First-principles data

HfTiMoNi [F-43m, #216] was studied in r²SCAN, where its electron-phonon resistivity at 300 K equals 13.2 micro-ohm cm.
Within BLYP, Pb$_{3}$SeTe$_{2}$ [Immm, #71] (remark: doubtful: it includes the strain energy of another functional's geometry) is found to have an E$_{f}$ of -0.47 eV per atom.
ScPdAs [F-43m, #216] was studied in PET-OMat-S (machine-learned potential), where its E$_{f}$ equals -1.02 eV per atom.
ordered Cd$_{0.5}$Zn$_{0.5}$S$_{0.5}$Se$_{0.5}$ [P3m1, #156] was studied in PBEsol, where its E$_{f}$ equals -0.66 eV per atom.
ordered In$_{0.8}$Ga$_{0.2}$P$_{0.6}$As$_{0.4}$ [R3m, #160] was studied in N12-SX, where its calculated minimum direct energy gap equals 0.835 eV.
Within PBEsol, Sc$_{2}$PdSi$_{2}$ [P4/mbm, #127] is found to have a mean atomic volume of 16.5 Å3/atom.
Within PBEsol, hexagonal Ga2S3 [P61] is found to have a mean atomic volume of 21.3 Å3/atom. In the lab, Ga2S3 (Cc) shows a volume of 21.34 Å³/atom (294 K, diffraction).
Within optB86b-vdW, TiNbGaAl [Pmmm] (+2% biaxial strain in the (100) plane, other dimensions held) is found to have a density of electronic states g(E) within roughly 0.2 eV on either side of the Fermi level of 0.570 states/eV per atom, an average v$_{F}$ of 4.725 10⁵ m/s, an elastic strain energy of 10.82 meV atom⁻¹ and an average in-plane stress (tensile positive) of 5.333 GPa.
Within HSE06, ordered NbAs$_{0.25}$P$_{0.75}$ [C2, #5] is found to have a density of electronic states g(E) within roughly 0.2 eV on either side of the Fermi level of 0.081 states/eV per atom, an isotropic shear modulus μ (Hill approximation) of 115.0 GPa, a polycrystalline Young's modulus (Hill) of 290.0 GPa, a Poisson's ratio (Hill) of 0.261, a polycrystalline longitudinal sound velocity of 7.135 km/s and a polycrystalline shear wave velocity of 4.059 km/s.
Within WC, TaWMo2N4 [Amm2] is found to have a density of electronic states g(E) within roughly 0.2 eV on either side of the Fermi level of 0.428 states/eV per atom.
Within PBEsol, AlGa$_{2}$NAs$_{2}$ [Imm2, #44] ([100] axis strained uniaxially by +1.5%) is found to have a mean atomic volume of 18.1 Å3/atom.
ZnGa$_{2}$SiAs$_{4}$ [I-42m, #121] (-1% (100) biaxial strain) was studied in PET-OMAD-S (machine-learned potential), where its mean atomic volume equals 21.8 Å3/atom.